At the r2SCAN+rVV10 level, Hf2PS2 [R-3m] shows a modulus of elasticity in shear of 34 GPa and a modulus of elasticity of 84 GPa.

According to r2SCANh, Zn15Sn8RuO32 [C2/m] (remark: the magnetic order is undecided) has a largest local moment of 0.17 μB and a spontaneous magnetization of 0.00 T.

At the r²SCAN level, Gd4Cu2O(103) surface [I4/mmm] shows a γ_surf of 1.07 J/m^2.

According to r²SCAN, CsScThBTe2 [P3m1] has a modulus of elasticity in shear of 22 GPa and a modulus of elasticity of 57 GPa.

At the r²SCAN level, DyPdIn [P-62m] shows a modulus of elasticity in shear of 27 GPa and a modulus of elasticity of 73 GPa.

At the r²SCAN level, Mn2GeO6 [Pbcn] shows a magnetic moment per atom of 0.00 μB per atom.

According to r2SCAN+U, Ni3MnO6 [R3] has a theoretical density of 5.85 g/cm³.

At the HSE level, COS (carbonyl sulfide) [R3m] shows a calculated band gap of 5.90 eV.

According to r²SCAN, RuOs [Pmma] has an E_form of -0.01 eV atom⁻¹.

According to r²SCAN, Ba2LuHfHO5 [P4/mmm] has an E_form of -3.15 eV atom⁻¹.

According to r²SCAN, Fe3Co4Ga [P4/mmm] has a theoretical density of 8.56 g/cm³, an E_hull (compound itself excluded from the hull) of 0 meV/atom, a cohesive energy of the solid of 4.71 eV atom⁻¹ and a density of states at the Fermi energy of 0.17 per eV per atom.

At the r²SCAN level, Ba2ZrNbO6 [R3] shows a volume of 15.1 Å³ per atom.

At the r2SCAN+rVV10 level, LiGaO2 [Pmc21] shows a theoretical density of 4.29 g/cm³, an E_hull (compound itself excluded from the hull) of 7 meV/atom and a cohesive energy of the solid of 4.83 eV atom⁻¹. In the lab, LiGaO2 (phase not stated) shows a density of 4187 kg/m³ (single crystal, orthorhombic 2mm).

At the HSE level, InCl (indium(I) chloride) [F-43m] shows a calculated direct band gap of 3.06 eV.

At the r²SCAN level, Th2MoTc2CoSi4(123) surface [Ibam] shows a γ_surf of 1.69 J/m^2.

At the r²SCAN level, Ta3CuC2 [P63/mmc] shows an E_form of -0.42 eV atom⁻¹.

At the HSE level, GaTe (gallium telluride) [R-3m] shows a calculated direct band gap of 1.24 eV. In the lab, GaTe (P63/mmc) shows a smallest direct gap of 1.45 eV (film, optical transmission).

According to r²SCAN, RhAl2 [Fm-3m] has a theoretical density of 5.26 g/cm³, an E_hull (compound itself excluded from the hull) of 161 meV/atom, a cohesive energy of the solid of 4.93 eV atom⁻¹ and a density of states at the Fermi energy of 0.47 per eV per atom.

According to DD-r2SCANH with spin-orbit coupling, Li2SrCaAl6N8 [P42/m] has a DD-r²SCANH direct–fundamental gap difference E_g,dir − E_g of 0.28 eV.

At the r2SCAN+rVV10 level, PbPa2O6 [P-31m] shows a magnetic moment per atom of 0.00 μB per atom.

According to r²SCAN, Fe3Rh2Al [P4/mmm] has a modulus of elasticity in shear of 99 GPa and a modulus of elasticity of 255 GPa.

At the r2SCAN+rVV10 level, In3Te2Se2 [C2/m] shows a volume of 27.9 Å³ per atom.

At the r2SCAN+rVV10 level, ordered BeZr0.5Ti0.5Te [Amm2] shows an E_form of -0.62 eV atom⁻¹.

At the r2SCAN+rVV10 level, Be(HCO3)2 (beryllium bicarbonate) [C222_1] shows a theoretical density of 2.07 g/cm³, an E_hull (compound itself excluded from the hull) of 14 meV/atom and a cohesive energy of the solid of 5.32 eV atom⁻¹.